Cr3S4-type Ti2FeS4 (001) surface, film thickness 5.3 Å by DFT (PBEsol) → workfunction 4.57 eV
WC-type VN (P-6m2), (11-20) surface, 8.2 Å film by DFT (PBE) → workfunction 4.09 eV [lab value: VN (Fm-3m): work function 3.56 eV]
Pt2Si3 (0001) surface (P63/mmc), film thickness 6.0 Å by DFT (PBE) → workfunction 4.21 eV
NbWSe4, sheet by r2SCAN meta-GGA → workfunction 5.50 eV
NiPtGeSi (010) surface (Pmc21), film thickness 11.8 Å by DFT (PBEsol) → workfunction 4.79 eV
NiCoHfSi2 (100) surface (I-4m2), film thickness 7.4 Å by DFT-LDA → workfunction 4.69 eV
TaVRu2 (P4/mmm), (110) surface, 10.3 Å film by rSCAN → workfunction 4.77 eV
L10 PtNi (110) surface, film thickness 3.8 Å by DFT (PBE) → workfunction 5.41 eV
IrLaP (110) surface (I41md), film thickness 5.8 Å by r²SCAN+D3(BJ)-ATM → workfunction 3.13 eV
fcc cobalt metal (001) surface, film thickness 19.1 Å by RPBE → workfunction 3.77 eV [lab value: Co (fcc, Fm-3m): work function 5 eV]
tantalum(III) nitride, (10-10) film, ≈8 Å thick, Ta → W substitution at the outermost Ta sites by DFT (PBEsol) → workfunction 4.59 eV
B1 indium mononitride (001) surface, film thickness 4.7 Å by DFT (PBEsol) (remark: doubtful) → workfunction 4.33 eV
NiRhAs (100) surface (P4/nmm), film thickness 5.3 Å by DFT (PBE) → workfunction 4.88 eV
WTiCN (11-20) surface (P3m1), film thickness 4.3 Å by DFT (PBEsol) → workfunction 4.06 eV
Pb5S4Te (11-20) surface (R-3m), film thickness 6.5 Å by DFT (PBE) → workfunction 4.28 eV
PdSeS (001) surface (P21/c), film thickness 8.7 Å by DFT (PBE) → workfunction 4.72 eV
CrFe2Al (Fm-3m), (110) surface, 5.9 Å film by DFT (PBE) (remark: doubtful) → workfunction 4.64 eV
Hf2Te3S3, neutral point defect Te_S (site 1 of 3) in a sheet, supercell of 32 atoms at an in-plane biaxial strain of +1% by r2SCAN meta-GGA (remark: doubtful) → workfunction 4.86 eV
rhombohedral elemental antimony (11-20) surface (R-3m), film thickness 8.8 Å by DFT (PBE) → workfunction 4.26 eV [lab value: Sb (R-3m): work function 4.56 eV (approximate, photoelectric threshold)]
indium metal (0001) surface (P63/mmc), film thickness 13.8 Å by DFT (PBE) → workfunction 3.86 eV [lab value: In (I4/mmm): work function 4.12 eV]
RuHf, (110) film, ≈11 Å thick, Hf → Li substitution at the outermost Hf sites by PBEsol+SOC → workfunction 3.91 eV
NiSi, (001) film, about 9 Å thick by DFT (PBEsol) → workfunction 4.78 eV
rhombohedral Bi (R-3m), (0001) surface, 15.3 Å film by DFT-LDA → workfunction 4.34 eV [lab value: Bi (rhombohedral, R-3m): work function 4.34 eV]
L12 NiFe3 (111) surface (Pm-3m), film thickness 6.0 Å by DFT-LDA → workfunction 4.83 eV
FeSi, (10-10) film, about 7 Å thick, with Ge for the outermost Si by DFT (PBE) → workfunction 4.46 eV
CoMnS2 (11-20) surface (R-3m), film thickness 5.3 Å by DFT (PBEsol) → workfunction 4.27 eV
MoSn2S6 (R-3), sheet, 2 layers by rev-vdW-DF2 (remark: doubtful: the cells may differ in a second way, such as a distortion that only some of them made, so their differences needn't come from the stated change) → workfunction 6.04 eV
CaBe2Ge2 (P4/nmm), (100) surface, 7.9 Å film by rSCAN → workfunction 4.03 eV
nickel disilicide (111) surface (Fm-3m), film thickness 15.6 Å by r2SCAN meta-GGA → workfunction 4.66 eV [lab value: NiSi2 (Fm-3m): work function 5.03 eV]
Mo3Nb2 (110) surface (I4/mmm), film thickness 4.5 Å by DFT (PBEsol) → workfunction 4.42 eV
MnMo (010) surface (Cmmm), film thickness 12.7 Å by DFT (PBE) → workfunction 4.21 eV
BiSnSbTe4, neutral point defect Sn_Bi in a sheet, periodic cell with 28 atoms by HSEsol (remark: doubtful) → workfunction 5.33 eV